Relaxed structures from a DFT study of interstitial Ni in BP (F-43m)

They can include metastable forms and reference structures, such as a clean host or a free molecule. Learned potentials proposed many of the starting structures, and made any amorphous part.

A periodic cell (B27NiP27, charge +1, net moment 1 μB), relaxed in DD-RSH-CAM with forces of up to 0.15 eV/Å left:
55
Lattice="-6.8043 0 6.8043 0 6.8043 6.8043 -6.8043 6.8043 0" pbc="T T T"
B -2.275 2.253 0.029
B -4.572 4.548 0.029
B -2.281 0.016 2.266
B -0.028 2.255 2.266
B -2.288 4.532 2.279
B -4.566 6.785 2.266
P -3.424 3.4 3.4
P -5.694 5.667 3.398
P -7.958 7.939 3.398
B -2.288 2.269 4.54
B -4.559 4.532 4.54
B -6.826 6.803 4.54
B -4.573 0.019 4.559
B -0.031 4.549 4.559
B -9.061 4.584 4.602
B -2.275 6.782 4.559
B -4.588 9.02 4.601
P -5.692 3.4 5.667
P -7.942 5.685 5.682
P -3.425 5.665 5.667
P -10.227 7.941 5.666
P -5.709 7.92 5.682
P -7.96 10.206 5.667
B -4.569 2.255 6.796
B -6.827 4.532 6.809
B -2.279 4.546 6.796
B -9.1 6.8 6.808
B -4.552 6.806 6.809
B -0.022 6.802 6.817
B -6.824 9.074 6.809
P -7.957 3.4 7.939
P -10.226 5.666 7.939
P -5.712 5.691 7.91
P -12.493 7.935 7.938
P -7.94 7.914 7.91
P -3.425 7.939 7.939
P -10.228 10.204 7.855
P -5.696 10.205 7.94
P -7.964 12.475 7.938
B -4.598 4.593 9.02
B -9.054 9.012 9.022
B -6.826 6.803 9.081
B -4.56 9.073 9.083
B -6.82 11.35 9.071
P -7.956 5.667 10.204
P -10.217 7.849 10.203
P -5.696 7.939 10.204
P -12.571 10.214 10.204
Ni -10.231 10.21 10.208
P -7.887 10.195 10.204
P -10.239 12.562 10.204
B -6.817 9.057 11.364
P -7.961 7.933 12.478
P -12.495 12.476 12.477
P -10.227 10.205 12.567

A periodic cell (B27NiP27), relaxed in DD-RSH-CAM:
55
Lattice="-6.8043 0 6.8043 0 6.8043 6.8043 -6.8043 6.8043 0" pbc="T T T"
B -2.272 2.271 0.032
B -4.554 4.551 0.03
B -6.816 6.815 0.025
B -2.274 0.019 2.283
B -4.546 2.279 2.289
B -0.018 2.274 2.283
B -6.809 4.549 2.283
B -2.279 4.545 2.288
B -4.551 6.806 2.283
P -3.413 3.413 3.414
P -5.681 5.679 3.411
P -7.948 7.948 3.412
B -4.556 0.021 4.563
B -6.804 2.269 4.563
B -2.28 2.278 4.556
B -4.547 4.545 4.556
B -9.059 4.574 4.6
B -0.02 4.554 4.564
B -6.815 6.813 4.554
B -2.27 6.802 4.564
B -4.573 9.054 4.603
P -5.681 3.409 5.681
P -7.944 5.686 5.685
P -3.409 5.678 5.681
P -10.22 7.948 5.681
P -5.688 7.941 5.685
P -7.949 10.218 5.68
B -4.551 2.273 6.814
B -6.817 4.547 6.82
B -2.273 4.549 6.814
B -9.082 6.812 6.821
B -4.548 6.815 6.819
B -6.813 9.081 6.82
P -7.948 3.412 7.948
P -10.218 5.679 7.949
P -5.694 5.694 7.932
P -7.936 7.935 7.933
P -3.413 7.947 7.949
P -10.217 10.216 7.895
P -5.682 10.216 7.95
P -12.482 7.951 7.952
P -7.952 12.481 7.952
B -4.599 4.601 9.058
B -6.816 6.813 9.088
B -9.031 9.028 9.057
P -7.949 5.678 10.219
P -10.207 7.89 10.215
P -5.681 7.948 10.217
P -12.541 10.227 10.215
Ni -10.221 10.21 10.16
P -7.895 10.205 10.215
P -10.228 12.542 10.213
P -7.949 7.949 12.487
P -10.216 10.215 12.543
P -12.486 12.485 12.489

A periodic cell (B27NiP27, charge +2, net moment 2 μB), relaxed in DD-RSH-CAM with forces of up to 0.24 eV/Å left:
55
Lattice="-6.8043 0 6.8043 0 6.8043 6.8043 -6.8043 6.8043 0" pbc="T T T"
B -0.038 2.249 2.253
B -2.291 4.532 2.273
B -4.572 6.785 2.255
P -3.424 3.401 3.405
P -5.691 5.668 3.412
P -7.961 7.937 3.412
B -2.292 2.269 4.536
B -4.555 4.532 4.536
B -6.826 6.803 4.533
B -9.048 4.589 4.575
B -0.037 4.553 4.551
B -2.272 6.784 4.55
B -4.6 9.015 4.574
P -5.69 3.401 5.671
P -7.94 5.688 5.695
P -3.426 5.667 5.671
P -10.226 7.938 5.671
P -5.711 7.918 5.695
P -7.962 10.204 5.671
B -4.574 2.249 6.793
B -6.829 4.524 6.801
B -2.274 4.551 6.794
B -9.102 6.801 6.802
B -4.55 6.804 6.802
B -0.021 6.802 6.808
B -6.823 9.081 6.802
B -2.271 9.051 6.824
B -4.576 11.358 6.824
P -7.96 3.402 7.948
P -10.225 5.668 7.949
P -5.713 5.689 7.918
P -12.498 7.932 7.941
P -7.94 7.917 7.919
P -3.427 7.937 7.948
P -10.228 10.204 7.858
P -5.692 10.203 7.949
P -7.957 12.477 7.941
B -4.609 4.589 9.027
B -9.045 9.017 9.03
B -6.826 6.803 9.077
B -2.275 6.82 9.058
B -4.556 9.073 9.077
B -6.81 11.356 9.059
P -7.961 5.668 10.207
P -10.223 7.846 10.211
P -5.691 7.938 10.207
P -12.586 10.209 10.21
Ni -10.231 10.213 10.227
P -7.871 10.2 10.21
P -10.232 12.566 10.211
B -4.576 6.821 11.355
B -6.81 9.052 11.355
P -7.957 7.933 12.482
P -12.499 12.476 12.482
P -10.228 10.204 12.585

A periodic cell (B27NiP27, charge +4, net moment 4 μB), relaxed in DD-RSH-CAM with forces of up to 0.14 eV/Å left:
55
Lattice="-6.8043 0 6.8043 0 6.8043 6.8043 -6.8043 6.8043 0" pbc="T T T"
B -0.024 2.229 2.246
B -4.568 6.776 2.245
B -2.28 4.518 2.26
P -3.413 3.386 3.4
P -5.673 5.646 3.403
P -7.957 7.93 3.403
B -2.284 2.255 4.525
B -4.542 4.517 4.525
B -0.028 4.546 4.55
B -6.815 6.788 4.512
B -9.035 4.569 4.584
B -2.251 6.769 4.551
B -4.595 9.007 4.584
P -5.677 3.386 5.658
P -7.924 5.682 5.687
P -3.41 5.651 5.658
P -10.22 7.925 5.658
P -5.706 7.894 5.687
P -7.954 10.19 5.658
B -4.569 2.23 6.78
B -6.814 4.502 6.785
B -2.257 4.542 6.78
B -9.1 6.794 6.786
B -4.53 6.782 6.786
B -2.256 9.032 6.811
B -6.816 9.073 6.785
B -4.569 11.348 6.811
B -6.815 13.592 6.803
P -10.217 10.19 7.819
P -7.952 3.391 7.933
P -10.211 5.649 7.934
P -5.714 5.689 7.892
P -12.489 7.918 7.93
P -7.916 7.887 7.892
P -3.419 7.928 7.933
P -5.678 10.185 7.933
P -7.945 12.462 7.93
B -4.61 4.581 9.005
B -2.258 6.8 9.05
B -9.02 8.994 9.005
B -6.815 6.788 9.07
B -4.546 9.058 9.065
B -6.802 11.346 9.051
P -7.951 5.653 10.198
P -10.214 7.812 10.206
P -5.679 7.923 10.198
P -12.59 10.19 10.208
Ni -10.218 10.19 10.164
P -7.845 10.19 10.208
P -10.221 12.568 10.207
B -4.575 6.806 11.355
B -6.798 9.03 11.354
P -7.942 7.916 12.476
P -12.493 12.464 12.477
P -10.217 10.19 12.57

A periodic cell (B27NiP27, charge +4), relaxed in DD-RSH-CAM with forces of up to 0.15 eV/Å left:
55
Lattice="-6.8043 0 6.8043 0 6.8043 6.8043 -6.8043 6.8043 0" pbc="T T T"
B -0.012 0.008 0.011
B -4.563 4.572 0.01
B -2.268 0.028 2.248
B -6.806 4.559 2.249
B -4.544 2.283 2.263
B -0.026 2.256 2.257
B -2.277 4.544 2.271
B -4.566 6.793 2.258
P -3.413 3.412 3.428
P -5.687 5.669 3.43
P -7.957 7.946 3.429
B -2.285 2.28 4.538
B -4.547 4.538 4.536
B -6.819 6.811 4.526
B -4.564 0.036 4.564
B -6.796 2.261 4.562
B -9.012 4.627 4.571
B -0.026 4.564 4.566
B -2.257 6.789 4.563
B -4.604 9.003 4.576
P -5.674 3.414 5.702
P -7.926 5.7 5.72
P -3.417 5.672 5.693
P -5.711 7.916 5.708
P -10.213 7.958 5.704
P -7.952 10.212 5.694
B -9.055 2.264 6.813
B -4.568 2.258 6.811
B -6.811 4.538 6.81
B -2.267 4.557 6.802
B -9.091 6.816 6.81
B -4.539 6.815 6.796
B -6.813 9.087 6.798
P -5.698 5.708 7.934
P -7.922 7.927 7.937
P -10.211 10.217 7.89
P -7.95 3.414 7.964
P -10.214 5.674 7.966
P -12.49 7.94 7.962
P -3.419 7.953 7.953
P -5.681 10.211 7.957
P -7.947 12.489 7.957
B -4.599 4.603 9.023
B -9.033 9.021 9.027
B -6.809 6.817 9.083
P -7.944 5.677 10.226
P -10.203 7.847 10.222
P -5.678 7.954 10.23
P -12.576 10.225 10.225
P -7.866 10.202 10.232
P -10.225 12.585 10.235
Ni -10.234 10.223 10.273
P -7.94 7.938 12.5
P -12.491 12.496 12.501
P -10.214 10.222 12.584
